Calculated properties

rhombohedral titanium trifluoride | PBE+D3 | formation enthalpy: -3.29 eV atom⁻¹; vs measured: formation enthalpy = -3.72 eV/atom (298 K)
trigonal Cs3Bi2I6Cl3 (P-3m1) | r2SCAN meta-GGA | formation enthalpy: -1.31 eV atom⁻¹
PdTe2 (P-3m1) | HSE06+D3 | formation enthalpy: -0.43 eV atom⁻¹; vs measured: formation enthalpy = -75.75 kJ/mol (298.15 K, solution calorimetry)
tetragonal Na2Ti2Sb2O (I4/mmm) | HSE06, corrected for spin-orbit coupling | formation enthalpy: -1.20 eV atom⁻¹
olivine-type beryllium aluminate | DFT-LDA | formation enthalpy: -3.34 eV atom⁻¹; vs measured: formation enthalpy = -2280 kJ/mol (298 K)
GdIr2 (Fd-3m) | HSE06, corrected for spin-orbit coupling | formation enthalpy: -0.82 eV atom⁻¹; vs measured: formation enthalpy = -210 kJ/mol, or -0.71 eV/atom (powder, direct synthesis calorimetry)
Ba4Ge3S9Cl2 (P63) | HSEsol | formation enthalpy: -1.55 eV atom⁻¹
hexagonal Nb4AlC3 (P6_3/mmc) | revTPSS | formation enthalpy: -0.66 eV atom⁻¹
marcasite-type osmium diantimonide | DFT (PBE) | formation enthalpy: 0.02 eV atom⁻¹; vs measured: formation enthalpy = -22.2 kJ/mol, or -0.0767 eV/atom (powder, high-temperature direct synthesis calorimetry)
chalcopyrite TlCuSe2 | revPBE | formation enthalpy: -0.21 eV atom⁻¹; vs measured: formation enthalpy = -98 kJ/mol (at 298 K, by electromotive force measurements)
GaNb4S8 (F-43m) | r²SCAN-L | formation enthalpy: -1.17 eV atom⁻¹
zinc-blende aluminum phosphide (F-43m) | r2SCAN meta-GGA | formation enthalpy: -0.74 eV atom⁻¹; vs measured: formation enthalpy = -166.5 kJ/mol (single crystal, 298 K)
trigonal iron(II) iodide (P-3m1) | HSE06, corrected for spin-orbit coupling | formation enthalpy: -0.69 eV atom⁻¹; vs measured: formation enthalpy = -113 kJ/mol, or -0.3904 eV/atom (298 K)
orthorhombic YCu2 (Imma) | rev-vdW-DF2 | formation enthalpy: -0.30 eV atom⁻¹
CdCl2-type cobalt chloride | DFT (PBE) | formation enthalpy: -0.61 eV atom⁻¹; vs measured: formation enthalpy = -325.5 kJ/mol (CdCl2 type)
inverse Heusler Fe2CoSi | r²SCAN+rVV10 | formation enthalpy: -0.33 eV atom⁻¹
full-Heusler Ru2VGe | r2SCAN meta-GGA | formation enthalpy: -0.42 eV atom⁻¹
2H-tin disulfide | DFT (PBE) | formation enthalpy: -0.39 eV atom⁻¹; vs measured: formation enthalpy = -150 kJ/mol (298 K, thermochemical tables)
ZB indium arsenide | revTPSS | formation enthalpy: -0.19 eV atom⁻¹; vs measured: formation enthalpy = -57.7 kJ/mol (zincblende, 300 K)
ZnTa2O6 (P42/mnm) | r2SCAN meta-GGA | formation enthalpy: -2.79 eV atom⁻¹
triclinic Hg7InS6Cl5 (P-1) | HSE06 hybrid DFT | formation enthalpy: -0.56 eV atom⁻¹
C14 HfAl2 (P63/mmc) | revTPSS | formation enthalpy: -0.47 eV atom⁻¹
InCl3 (C2/m) | r²SCAN+D4 | formation enthalpy: -1.45 eV atom⁻¹; vs measured: formation enthalpy = -537 kJ/mol, or -1.39 eV/atom (298 K)
KBH4 (P42/nmc) | PBE0 | formation enthalpy: -0.42 eV atom⁻¹; vs measured: KBH4 (Fm-3m): formation enthalpy = -229 kJ/mol
B1 strontium selenide | optB88-vdW | formation enthalpy: -2.21 eV atom⁻¹; vs measured: formation enthalpy = -385.8 kJ/mol, or -1.999 eV/atom (298 K)
cubic cerium monosulfide (Fm-3m) | PET-OMATPES (a learned potential that was trained on r²SCAN), at its own relaxed structure and not DFT's | formation enthalpy: -2.33 eV atom⁻¹; vs measured: formation enthalpy = -456.5 kJ/mol (cubic, 298 K)
triclinic Pb2V2O5(SeO3)2 (P-1) | vdW-DF-cx | formation enthalpy: -1.63 eV atom⁻¹
orthorhombic indium(I) bromide (Cmcm) | r2SCAN meta-GGA | formation enthalpy: -0.77 eV atom⁻¹; vs measured: formation enthalpy = -175.3 kJ/mol, or -0.9084 eV/atom (298.15 K)
SrAl2O4 (P21) | rev-vdW-DF2 | formation enthalpy: -3.23 eV atom⁻¹; vs measured: formation enthalpy = -2325 kJ/mol, or -3.442 eV/atom (298 K, Barin's thermochemical tables)
Be3Al2Si6O18 (P6/mcc) | vdW-DF3-opt2 | formation enthalpy: -2.98 eV atom⁻¹; vs measured: formation enthalpy = -9007 kJ/mol (beryl, 298 K)
tetragonal MnNi (P4/mmm) | MACE-MPA-0 (a learned potential that was trained on PBE), at its own relaxed structure and not DFT's (remark: in space group Pm-3m) | formation enthalpy: -0.03 eV atom⁻¹
B2 YRh (Pm-3m) | revTPSS | formation enthalpy: -0.76 eV atom⁻¹; vs measured: formation enthalpy = -152 kJ/mol (298 K, high temperature calorimetry)